DFT results

Task: estimate the PBE+D3(BJ) result for ordered AlP0.75As0.25 (R3m, no. 160).
Answer: computed energy gap 1.32 eV

Task: estimate the r2SCAN meta-GGA result for AlAsIn2P2 (P3m1, no. 156) (at 6 GPa).
Answer: volume 23.0 Å³/atom

Q: What does DFT-LDA give for CoFeMnNi (Pmmm, no. 47)?
A: The net spin moment is 0.96 μB per atom.
Measurements on CoFeMnNi (fcc, Fm-3m) find a saturation moment per atom of 0.19 μB (as-cast, not at 0 K).

Q: What does RPBE give for rock-salt SeSr (Fm-3m, no. 225) (at 8 GPa)?
A: The computed energy gap is 2.26 eV.
In the lab, SeSr (NaCl type, Fm-3m) at ambient pressure shows an optical gap of 3.73 eV (300 K, absorption edge).

Task: estimate the MACE-MPA-0 (machine-learned potential) result for FeNi6Pt (P4/mmm, no. 123) (+1% uniaxial strain along [110]).
Answer: E_strain 0.916 meV per atom and uniaxial stress (tension positive) 2.461 GPa

Task: estimate the SevenNet-l3i5 (machine-learned potential) result for AlW2Zn (P4/mmm, no. 123).
Answer: volume 15.2 Å³/atom

Task: estimate the DFT (PBEsol) result for PbSc2Zn (P4/mmm, no. 123) (+3% uniaxial strain along [100]) (remark: without LO-TO splitting).
Answer: top zone-centre optical mode 231 cm^-1

Task: estimate the DFT (PBEsol) result for 1T-RhTe2 (+1.2% biaxial strain in the (0001) plane).
Answer: density of states N(E) averaged over approximately E_F ± 0.2 eV 0.542 states/eV per atom, average band velocity magnitude at E_F 6.411 10⁵ m/s, E_strain 2.898 meV per atom and avg. in-plane stress (+ = tension) 1.566 GPa

Q: What does AM05 give for ordered AlP0.2As0.8 (I-4m2, no. 119) (remark: doubtful: it includes the strain energy of another functional's geometry)?
A: The heat of formation is -0.44 eV atom⁻¹.

Task: estimate the DFT-LDA result for an ultrathin sheet of MoSeTe3V (remark: doubtful).
Answer: heat of formation -0.32 eV atom⁻¹

Task: estimate the r2SCAN meta-GGA result for AlNbO8Si2 (I-4m2, no. 119) (remark: doubtful: it includes the strain energy of another functional's geometry).
Answer: heat of formation -2.90 eV atom⁻¹

Q: What does DFT (PBEsol) give for PtPdSi2 (Pm)?
A: The density of states N(E) averaged over approximately E_F ± 0.4 eV is 0.260 states/eV per atom.

Q: What does PET-OMat-S (machine-learned potential) give for A15 Nb3Pt (-1% uniaxial strain along [110])?
A: The volume is 17.5 Å³/atom.
Experiment gives unstrained Nb3Pt (Pm-3n) a volume of 17.13 Å³/atom (diffraction).

Q: What does HSE06 hybrid DFT give for Se (P3_221, no. 154) (at 4.5 GPa)?
A: The computed direct band gap is 0.639 eV.
In the lab, Se (β, P21/c) at ambient pressure shows a band gap of 1.74 eV.

Task: estimate the DFT (PBE) result for rhombohedral Br3CsGe (+2% biaxial strain in the (0001) plane).
Answer: ε_zz (z normal to the (0001) plane) -2.171 %

Q: What does MACE-MPA-0 (machine-learned potential) give for AgMnO2 (Cmcm) (+1% biaxial strain in the (001) plane)?
A: The E_strain is 1.562 meV per atom and the avg. in-plane stress (+ = tension) is 1.831 GPa.

Q: What does DFT (PBEsol) give for CCuNO (R3m, no. 160)?
A: The volume is 11.9 Å³/atom.

Q: What does DFT (PBE) give for I3RbSr (Pnma, no. 62)?
A: The heat of formation is -1.83 eV atom⁻¹.

Q: What does DFT (PBE) give for Ga5Sc3N8 (P3m1)?
A: The CBM effective mass is 0.21 m_e.

Task: estimate the PBEsol+D3(BJ) result for enargite (AsCu3S4).
Answer: computed energy gap 0.00 eV
In experiments on it, the band gap is 1.24 eV.

Task: estimate the DFT (PBEsol) result for ordered Mg0.375Cd0.625 (P3m1, no. 156) (+3% uniaxial strain along [1-100]).
Answer: average lateral strain -0.992 %

Task: estimate the DFT-LDA result for AlLa2O6Sc (P4/mmm, no. 123).
Answer: volume 11.6 Å³/atom

Task: estimate the DFT-LDA result for gamma-GeMg2O4 (-1% biaxial strain in the (110) plane).
Answer: volume 9.8 Å³/atom
Experiment gives unstrained GeMg2O4 (Fd-3m) a volume of 10.01 Å³/atom (diffraction).

Task: estimate the DFT (PBEsol) result for ordered Ba0.5Sr0.5TaO3 (P4/mmm, no. 123).
Answer: density of states at the Fermi level 0.236 states/eV per atom